First-principles data

compound  space group  case  theory  remark  result  experimental value
CoSnF6  I4/m  AFM, alternating (110) planes  DFT-PBEsol  doubtful: the cells may differ in a second way, such as a distortion that only some of them made, so their differences needn't come from the stated change  total energy with respect to the ferromagnetically initialised solution -119.7 meV per Co atom  -
BaMgF4  Cmcm  +2% uniaxial strain along [010]  DFT-HSE06  -  maximum first-shell Ba–neighbour separation r_max 3.012 Å; strain averaged over the two transverse directions -0.250 %  -
Ta4Os  I4/m  -  DFT-PBEsol  -  lowest Γ-point phonon frequency excluding acoustic modes (imaginary reported as negative) 121.6 1/cm  -
IrSbP  P21/c  -  DD-RSH-CAM  -  calculated energy gap 1.3 eV  -
CoAuPd4Sn6  P-3m1  -  DFT-PBEsol  -  volume 20 A^3/atom  -
MoRu3  Pmm2  +2% strain applied along the [010] axis  DFT-r2SCAN  -  calculated energy gap 0.0 eV  -
Mo2Rh3  I4/mmm  -  TM  -  density of states within about 0.2 eV of the Fermi energy 1.175 states/eV per atom  -
InCuS  R-3m  -  SG4  doubtful: the average over energy may be far from the value at the Fermi level itself, and can even change the other way  density of states within about 0.4 eV of the Fermi energy 0.291 states/eV per atom  -
AgNiS2  P63/mmc  (0001)-plane biaxial strain: +2.25%, cell clamped out of plane  PBEsol+DMFT  -  maximum long-time d-shell magnetic moment in the paramagnetic phase 0.338 μB; maximum short-time (τ = 0) d-shell moment 1.163 μB; mass enhancement factor 1.442  -
UPd2Si2  I4/mmm  +3.6% biaxial strain in the (001) plane  DFT-HSE06  -  magnetization M 0.0 Bohr magnetons per atom  -
ZnGeN2  R3m  -  PBEsol+D3(BJ)  -  volume 11 A^3/atom  ZnGeN2 (Pna21): volume 11.40 Å³/atom (diffraction)
PuSb  Fm-3m  -  DFT-PBEsol  doubtful  density of states within about 0.2 eV of the Fermi energy 4.208 states/eV per atom  -